Simulation summary

černýite (Cu2CdSnS4)
functional: r²SCAN
lattice parameter along the a axis: 5.585 Å
unit-cell parameter c: 10.88 Å
calculated density: 4.761 g/cm3
average nearest-neighbour interatomic distance: 2.357 Å
minimum first-shell distance around Sn: 2.437 Å
distance from Sn to its farthest first-shell neighbor: 2.437 Å
observed: a = 5.587, c = 10.833 Å (stannite, 300 K), density = 4.77 g/cm³ (tetragonal, calculated from X-ray cell)

SnGeO4 (P2_1/c)
functional: GGA-PBE
lattice parameter along the a axis: 5.541 Å
b-axis lattice constant: 4.693 Å
unit-cell parameter c: 5.556 Å
calculated density: 6.351 g/cm3
average nearest-neighbour interatomic distance: 1.936 Å
lattice angle β of the conventional cell: 112.5 deg

Ti2Sn (P6_3/mmc), at 2.5 GPa
functional: GGA-PBEsol
lattice parameter along the a axis: 4.661 Å
unit-cell parameter c: 5.524 Å
calculated density: 6.853 g/cm3
average nearest-neighbour interatomic distance: 2.715 Å
minimum first-shell distance around Ti: 2.691 Å
distance from Ti to its farthest first-shell neighbor: 3.025 Å
observed: Ti2Sn (Ni2In type, P63/mmc) at ambient pressure: a = 4.653, c = 5.7 Å

HfTiSi2 (Pmc2_1), +0.75% biaxial strain in the (001) plane
functional: GGA-PBE
lattice parameter along the a axis: 3.747 Å
b-axis lattice constant: 5.181 Å
unit-cell parameter c: 6.706 Å
calculated density: 7.208 g/cm3
average nearest-neighbour interatomic distance: 2.549 Å
minimum first-shell distance around Ti: 2.656 Å

EuCO3 (R3m)
functional: GGA-PBE
lattice parameter along the a axis: 5.147 Å
unit-cell parameter c: 8.641 Å
calculated density: 5.327 g/cm3
average nearest-neighbour interatomic distance: 1.551 Å
minimum first-shell distance around C: 1.299 Å
distance from C to its farthest first-shell neighbor: 1.299 Å

Pb2SSe (P21/m)
functional: GGA-PBE
lattice parameter along the a axis: 10.59 Å
b-axis lattice constant: 4.323 Å
unit-cell parameter c: 10.59 Å
calculated density: 7.641 g/cm3
average nearest-neighbour interatomic distance: 3.027 Å
lattice angle β of the conventional cell: 109.5 deg

SnGeTe2 (R-3m), -0.8% biaxial strain in the (0001) plane
functional: r²SCAN
lattice parameter along the a axis: 4.323 Å
unit-cell parameter c: 21.58 Å
calculated density: 6.370 g/cm3
average nearest-neighbour interatomic distance: 3.041 Å
minimum first-shell distance around Ge: 3.004 Å
distance from Ge to its farthest first-shell neighbor: 3.004 Å

Ba2TiPbO6 (Fm-3m)
functional: GGA-PBEsol
lattice parameter along the a axis: 8.257 Å
calculated density: 7.384 g/cm3
average nearest-neighbour interatomic distance: 2.175 Å

cubic perovskite SnHfO3, at 6 GPa
functional: GGA-PBEsol
lattice parameter along the a axis: 4.052 Å
calculated density: 8.614 g/cm3
average nearest-neighbour interatomic distance: 2.194 Å
minimum first-shell distance around Hf: 2.026 Å
distance from Hf to its farthest first-shell neighbor: 2.026 Å
ΔV/V0: -3.036 %

Pb2SbVO6 (Amm2), -1% uniaxial strain along [010]
functional: GGA-PBEsol
lattice parameter along the a axis: 8.090 Å
b-axis lattice constant: 5.570 Å
unit-cell parameter c: 5.695 Å
calculated density: 8.841 g/cm3
average nearest-neighbour interatomic distance: 2.066 Å
minimum first-shell distance around O: 1.929 Å

CsAuSe (Cmcm)
functional: GGA-PBEsol
lattice parameter along the a axis: 7.139 Å
b-axis lattice constant: 8.613 Å
unit-cell parameter c: 6.900 Å
calculated density: 6.401 g/cm3
average nearest-neighbour interatomic distance: 2.816 Å
minimum first-shell distance around Se: 2.423 Å
observed: a = 7.165, b = 8.625, c = 6.862 Å (diffraction, on the paper's own axes)

ReTiMo2Te8 (Pmm2)
functional: rVV10
lattice parameter along the a axis: 3.658 Å
b-axis lattice constant: 13.89 Å
unit-cell parameter c: 6.328 Å
calculated density: 7.472 g/cm3
average nearest-neighbour interatomic distance: 2.760 Å
minimum first-shell distance around Re: 2.738 Å